First-principles data

With PBE, we obtain for bismuth antimonate (BiSbO4) [#115] an average volume per atom of 13.3 A^3/atom. In experiments on BiSbO4 (C2/c), the volume is 12.86 Å³/atom (293 K, diffraction).
With PBEsol, we obtain for stannite-type Cu2ZnGeTe4 a formation enthalpy of -0.14 eV/atom.